Calculated properties

When Ge5Sb3 (Pm-3m, no. 221) is calculated with r²SCAN, the density of electronic states g(E) within roughly 0.4 eV on either side of the Fermi level is 0.466 states/eV per atom and the ω_max(Γ) of the simulation cell is 148.8 cm-1.
We ran LDA on TiMoN2 (P312) and found that its density of electronic states g(E) within roughly 0.4 eV on either side of the Fermi level is 0.348 states/eV per atom.
When the Hf-V-Mo-Ga compound Hf2VMoGa2 (P-4m2, no. 115) is calculated with PBEsol, the density of electronic states g(E) within roughly 0.4 eV on either side of the Fermi level is 0.658 states/eV per atom and the enthalpy of mixing ΔH_mix from the P4/nmm end members HfVGa and HfMoGa is -27.69 meV per atom.
We ran HSE06+D3(BJ) on Hf4S9TeZr (P3m1, no. 156) (ε = +3% along [11-20], all other strain components zero) and found that its density of electronic states g(E) within roughly 0.4 eV on either side of the Fermi level is 0.151 states/eV per atom, its E_strain is 8.492 meV per atom and its uniaxial tensile stress (negative in compression) is 4.059 GPa.
We ran r²SCAN on S3SeV8 (I4mm, no. 107) and found that its density of electronic states g(E) within roughly 0.4 eV on either side of the Fermi level is 0.695 states/eV per atom.
When La6P4SSe (C2/m, no. 12) is calculated with r²SCAN, the density of electronic states g(E) within roughly 0.4 eV on either side of the Fermi level is 0.304 states/eV per atom, the ω_max(Γ) of the simulation cell is 276.2 cm-1 and the enthalpy of mixing ΔH_mix from the P-3m1 end members La3P2S and La3P2Se is 2.599 meV per atom.
When Zr2AgAl (Cmmm) is calculated with r²SCAN, the density of electronic states g(E) within roughly 0.4 eV on either side of the Fermi level is 0.735 states/eV per atom.
When C2P4Si (Pn-3m, no. 224) is calculated with r²SCAN, the density of electronic states g(E) within roughly 0.4 eV on either side of the Fermi level is 0.537 states/eV per atom.
When magnesium iron oxide (MgFeO4) (Pnc2, no. 30) (keeping the MgRuO4 lattice) is calculated with optB88-vdW+U, the density of electronic states g(E) within roughly 0.4 eV on either side of the Fermi level is 0.328 states/eV per atom, the electron spin polarization in an energy window around E_F is 64.60 % and the maximum site-projected spin moment is 2.696 Bohr magnetons.
We ran MS-B86bl on the W-Ni-Mg-Zn compound W2Ni6MgZn3 (I4mm, no. 107) and found that its density of electronic states g(E) within roughly 0.4 eV on either side of the Fermi level is 0.521 states/eV per atom and its enthalpy of mixing ΔH_mix from the P4/mmm end members WNi3Zn2 and WNi3Mg2 is -11.39 meV per atom.
We ran r²SCAN on LaAg2Au2 (Immm) and found that its density of electronic states g(E) within roughly 0.4 eV on either side of the Fermi level is 0.399 states/eV per atom and its ω_max(Γ) of the simulation cell is 188.4 cm-1.
We ran r2SCAN+rVV10 on the Ca-Zn-Ag compound Ca4ZnAg (I422, no. 97) and found that its density of electronic states g(E) within roughly 0.4 eV on either side of the Fermi level is 0.757 states/eV per atom.
We ran r2SCAN-L on zirconium niobium nitride (ZrNbN2) (C2/m, no. 12) and found that its density of electronic states g(E) within roughly 0.4 eV on either side of the Fermi level is 0.461 states/eV per atom.
When the Ti-Mo-Ni-Pt compound Ti8Mo2NiPt (I4/mmm, no. 139) (+0.75% equibiaxial strain in (100)) is calculated with PBEsol, the density of electronic states g(E) within roughly 0.4 eV on either side of the Fermi level is 1.286 states/eV per atom, the E_strain is 1.099 meV per atom and the average in-plane stress (tensile positive) is 1.474 GPa.
When PbO2 (lead dioxide) (Pnma, no. 62) is calculated with vdW-DF-cx, the density of electronic states g(E) within roughly 0.4 eV on either side of the Fermi level is 0.546 states/eV per atom.
When tantalum vanadium iridium oxide (TaVIr2O8) (Immm, no. 71) (+0.5% equibiaxial strain in (001)) is calculated with r2SCAN+rVV10, the density of electronic states g(E) within roughly 0.4 eV on either side of the Fermi level is 0.307 states/eV per atom, the electron spin polarization in an energy window around E_F is 27.87 % and the maximum site-projected spin moment is 1.099 Bohr magnetons.
When BaSrAu2Sn (C2) is calculated with LDA, the density of electronic states g(E) within roughly 0.4 eV on either side of the Fermi level is 0.413 states/eV per atom.
When the Ba-Cd-Au-Zn compound BaCdAu2Zn (F222, no. 22) is calculated with optPBE-vdW, the density of electronic states g(E) within roughly 0.4 eV on either side of the Fermi level is 0.443 states/eV per atom.
We ran r²SCAN on Sn5Ge4C3 (P3m1) and found that its density of electronic states g(E) within roughly 0.4 eV on either side of the Fermi level is 0.368 states/eV per atom.
We ran LDA on the Ca-Hf-Ir compound CaHf2Ir2 (Fmmm, no. 69) and found that its density of electronic states g(E) within roughly 0.4 eV on either side of the Fermi level is 0.608 states/eV per atom.
When AsIn4NP2 (Pmm2, no. 25) is calculated with HSE06, the density of electronic states g(E) within roughly 0.4 eV on either side of the Fermi level is 0.024 states/eV per atom, the Voigt–Reuss–Hill shear modulus is 36.71 GPa, the E_VRH is 94.81 GPa, the Poisson's ratio (Hill) is 0.291, the H_V (empirical estimate) is 5.543 GPa and the v_L (polycrystal) is 4.789 km s⁻¹.
In the lab, unstrained CuWO4 (P-1) shows an ordered moment of 0.67 μB (for Cu). When monoclinic wolframite-type copper tungstate (P2/c, no. 13) (+3% equibiaxial strain in (010)) is calculated with LDA (remark: not the ground state), the density of electronic states g(E) within roughly 0.4 eV on either side of the Fermi level is 0.279 states/eV per atom, the electron spin polarization in an energy window around E_F is -14.38 % and the maximum site-projected spin moment is 0.502 Bohr magnetons.
In the lab, unstrained MnN (theta-MnN, tetragonally distorted NaCl type, I4/mmm) shows an ordered moment of 3.3 μB (for Mn, 300 K, neutron powder diffraction). When θ-MnN (I4/mmm) (+2.4% biaxial strain in the (001) plane, other dimensions held) is calculated with PBEsol, the density of electronic states g(E) within roughly 0.4 eV on either side of the Fermi level is 0.470 states/eV per atom, the ω_max(Γ) of the simulation cell is 522.4 cm-1, the maximum site-projected spin moment is 2.900 Bohr magnetons, the E_strain is 16.14 meV per atom and the average in-plane stress (tensile positive) is 11.86 GPa.
When In2B5P3As4 (R3m) is calculated with PBEsol, the density of electronic states g(E) within roughly 0.4 eV on either side of the Fermi level is 0.218 states/eV per atom.
We ran r²SCAN on the Sc-Ni compound Sc3Ni (Immm, no. 71) and found that its density of electronic states g(E) within roughly 0.4 eV on either side of the Fermi level is 0.969 states/eV per atom.
We ran AM05 on tungsten molybdenum nitride (W5MoN6) (P3m1, no. 156) and found that its density of electronic states g(E) within roughly 0.4 eV on either side of the Fermi level is 0.660 states/eV per atom.
When iron germanide (Fe5Ge) (C2/m, no. 12) is calculated with r²SCAN, the density of electronic states g(E) within roughly 0.4 eV on either side of the Fermi level is 0.546 states/eV per atom, the electron spin polarization in an energy window around E_F is -36.53 % and the maximum site-projected spin moment is 2.805 Bohr magnetons.
We ran r²SCAN on Mn3FeAu2C2 (Pm) and found that its density of electronic states g(E) within roughly 0.4 eV on either side of the Fermi level is 0.394 states/eV per atom, its electron spin polarization in an energy window around E_F is -45.83 %, its ω_max(Γ) of the simulation cell is 635.3 cm-1, its maximum site-projected spin moment is 2.859 Bohr magnetons and its enthalpy of mixing ΔH_mix from the R-3m end members Mn2AuC and Fe2AuC is -3.240 meV per atom.
We ran PBEsol on the Ni-In compound NiIn2 (Fm-3m, no. 225) (remark: doubtful) and found that its density of electronic states g(E) within roughly 0.4 eV on either side of the Fermi level is 0.406 states/eV per atom.
When Sc2GaZr3N6 (C2/m) is calculated with rSCAN, the density of electronic states g(E) within roughly 0.4 eV on either side of the Fermi level is 0.230 states/eV per atom.
We ran r²SCAN on the Mg-Pd-Ag-Au compound Mg3Pd6Ag2Au (C2/m, no. 12) (+1.6% biaxial strain in (001), no Poisson relaxation) and found that its density of electronic states g(E) within roughly 0.4 eV on either side of the Fermi level is 0.324 states/eV per atom, its E_strain is 7.268 meV per atom and its average in-plane stress (tensile positive) is 4.395 GPa.
When strontium iron cobalt silicide (SrFeCoSi2) (F222, no. 22) is calculated with optPBE-vdW, the density of electronic states g(E) within roughly 0.4 eV on either side of the Fermi level is 0.608 states/eV per atom.